Simulation summary

Cs2PbZn2S4 (space group C2/m), +0.8% biaxial strain in the (001) plane
functional: r2SCAN-L
volume: 28 Å³ per atom

rhombohedral ordered In0.8Ga0.2P0.2Sb0.8 (space group R3m)
functional: vdW-DF-cx
volume: 33 Å³ per atom

orthorhombic Sn2PbSe3 (space group Immm)
functional: r2SCAN
volume: 28 Å³ per atom

hexagonal SnGaFeZr6 (space group P-6), -2% biaxial strain in the (0001) plane
functional: r2SCAN
volume: 20 Å³ per atom

PtAl4Pb (space group P4/mmm)
functional: PET-OMat-S (machine-learned potential)
remark: doubtful: it relaxed to a cell whose proportions differ from the given one's by over 8%
volume: 21 Å³ per atom

C10H10Cl2CdN6O2 (space group P-1), at 2 GPa
functional: r2SCAN+D3(BJ)
volume: 10 Å³ per atom

tetragonal Al3Co4Nb (space group I4/mmm), -1% biaxial strain in the (001) plane
functional: MACE-MPA-0 (machine-learned potential)
volume: 12 Å³ per atom

cubic BiSnSrBaO6 (space group F-43m)
functional: r2SCAN
volume: 15 Å³ per atom

tetragonal RhNiTi4 (space group P4/mmm)
functional: PET-OMAD-S (machine-learned potential)
volume: 14 Å³ per atom

orthorhombic AlO (space group Imm2), -3% biaxial strain in the (010) plane
functional: PET-OMAD-S+D3(BJ) (machine-learned potential)
volume: 14 Å³ per atom

tetragonal CuSrSe2 (space group P4/mmm)
functional: r2SCAN
volume: 25 Å³ per atom

trigonal V2FeBaAgNaO8 (space group P3m1), +1% biaxial strain in the (0001) plane
functional: PBEsol
volume: 13 Å³ per atom

trigonal HfZr2S2Se4 (space group P3m1), +0.75% biaxial strain in the (0001) plane
functional: rev-vdW-DF2
volume: 24 Å³ per atom

tetragonal LaCaSeS (space group P4mm)
functional: HSE06
volume: 26 Å³ per atom

hexagonal In2Pt3 (space group P63/mmc)
functional: PBEsol
volume: 19 Å³ per atom

tetragonal Co4RhHf5 (space group P4/mmm)
functional: PBEsol
volume: 15 Å³ per atom

hexagonal TlY2CsTe4 (space group P-6m2), +1.2% biaxial strain in the (0001) plane
functional: HSE06
volume: 38 Å³ per atom

YOI (space group R-3m), +2.4% biaxial strain in the (0001) plane
functional: SevenNet-l3i5+D3(BJ) (machine-learned potential)
volume: 24 Å³ per atom

hexagonal MoW2S4Se2 (space group P-6m2)
functional: GFN1-xTB (tight binding)
remark: doubtful: it relaxed to a cell whose proportions differ from the given one's by over 8%
volume: 18 Å³ per atom

cubic WTl2Br6 (space group Fm-3m), -3% biaxial strain in the (111) plane
functional: r2SCAN+SOC
volume: 30 Å³ per atom

orthorhombic Mo3Nb (space group Immm)
functional: PET-OMat-S (machine-learned potential)
volume: 16 Å³ per atom

trigonal CdCu2SrSb2 (space group P-3m1)
functional: LDA
volume: 21 Å³ per atom

NbW2 (space group Fd-3m)
functional: r2SCAN-L
volume: 18 Å³ per atom

monoclinic Cd2PbK2Te4 (space group C2/m), -1% uniaxial strain along [100]
functional: SevenNet-l3i5 (machine-learned potential)
volume: 37 Å³ per atom

tetragonal In3Zn5La2 (space group P-4m2)
functional: r2SCAN+SOC
volume: 22 Å³ per atom

2H-AlCuO2 (space group P63/mmc)
functional: AM05
volume: 10 Å³ per atom
experiment: volume = 9.99 Å³/atom (diffraction)

CdGaAlSe3Te (space group P1)
functional: LDA
volume: 26 Å³ per atom

orthorhombic Bi5As4Te (space group Immm)
functional: r2SCAN
volume: 28 Å³ per atom

InB2N2Sb (space group P3m1)
functional: LDA
volume: 14 Å³ per atom

monoclinic Sn6Ru5Co (space group C2/m), +1.2% biaxial strain in the (001) plane
functional: r2SCAN
remark: doubtful
volume: 20 Å³ per atom

trigonal GaScHf6N (space group P3m1)
functional: r2SCAN
volume: 19 Å³ per atom

tetragonal TiCo2Mo (space group I4/mmm), at 10 GPa
functional: r2SCAN
volume: 12 Å³ per atom